Computed values

* BaHgO2 [R-3m]: DFT (PBEsol) volume 23.3 Å3/atom; vs experiment: BaHgO2 (P6322): volume 20.59 Å³/atom (diffraction)